First-principles data

In experiments on LaCuOS (P4/nmm), the volume is 17.00 Å³/atom (diffraction).
Q: What does HSE06 give for LaCuOS (Cmme)?
A: The volume is 18 Å³/atom.

Q: What does r2SCAN give for Pt5Al (P-62m) (constrained to the Pt5In lattice)?
A: The mean distance to the nearest neighbour is 2.813 Å and the mean distance from the Al site to its 12 nearest neighbours is 2.829 Å.

Task: estimate the SG4 result for AlB2N3 (Imm2).
Answer: volume 7 Å³/atom

Q: What does r2SCAN give for K3RbMgAs2 (R3m)?
A: The hole mass (harmonic mean over directions) is 2.030 m_e.

Q: What does PBEsol give for SnGe (P-3m1)?
A: The volume is 29 Å³/atom.

Task: estimate the r2SCAN result for Al6P2AsSb3 (P3m1).
Answer: mean electron effective mass 0.26 m_e

Task: estimate the HSE06 result for Ag3AlGa2O6 (C2/m).
Answer: calculated smallest direct gap 2.498 eV

Q: What does r2SCAN give for Hf2Pd3Ag (P4mm)?
A: The lattice constant a is 3.443 Å, the lattice constant c is 8.705 Å, the density is 12.62 g/cm³, the mean distance to the nearest neighbour is 2.791 Å and the mean distance from Hf to its 10 nearest neighbours is 2.843 Å.

Q: What does B1WC give for Li4CdN2 (R-3m)?
A: The calculated band gap is 1.6 eV.

Task: estimate the PBEsol result for Lu2PtPd (Fm-3m).
Answer: volume 19 Å³/atom

Q: What does optB86b-vdW give for Zn2BC2 (I4/mmm)?
A: The density of states within about 0.2 eV of the Fermi level is 0.148 states/eV per atom.

Task: estimate the PET-OMAD-S (machine-learned potential) result for ordered In0.5Al0.5As0.25Sb0.75 (Pmm2) (constrained to the In2Ga2AsSb3 lattice).
Answer: lowest optical phonon at the zone centre (negative if imaginary) 40.45 cm⁻¹

Q: What does rVV10 give for ZnN2F2 (C2/m)?
A: The formation energy is -1.4 eV/atom.

Task: estimate the PBEsol result for In3GaAlAs5 (Cm) (on the lattice of In3GaAlP5).
Answer: lowest optical phonon at the zone centre (negative if imaginary) 31.26 cm⁻¹

Q: What does r2SCAN give for TaCu2Al3 (P4mm)?
A: The density is 7.427 g/cm³, the mean distance to the nearest neighbour is 2.626 Å, the lattice constant a is 2.769 Å, the lattice constant c is 11.35 Å and the mean distance from the Cu site to its 12 nearest neighbours is 2.687 Å.

Q: What does LAK give for AuCuGa2O4 (P-6m2)?
A: The mean electron effective mass is 0.44 m_e.